Ni2HfGa in Fm-3m by r2SCAN => E_f -0.55 eV atom⁻¹
Gd1 Pt1 in Pnma by LAK => E_f -1.27 eV atom⁻¹ [experiment: formation enthalpy = -218.6 kJ/mol (powder, direct synthesis calorimetry)]
A15 Ti₃Ir by MS2 => E_f -0.56 eV atom⁻¹
chalcopyrite AgFeSe₂ by r2SCAN => E_f -0.31 eV atom⁻¹
2-manganese tetraphosphide in P1̄ by HSEsol => E_f -0.26 eV atom⁻¹
α-rhodium(III) oxide by r2SCAN0 => E_f -1.08 eV atom⁻¹ [experiment: Rh2O3 (phase not stated): formation enthalpy = -0.79263 eV/atom (298 K)]
tin(IV) fluoride in I4/mmm by OFR2 => E_f -2.36 eV atom⁻¹ [experiment: formation enthalpy = -1188 kJ/mol (298.15 K)]
sodium nitrite in Imm2 by LDA => E_f -1.15 eV atom⁻¹ [experiment: formation enthalpy = -359.4 kJ/mol, or -0.9312 eV/atom (298 K)]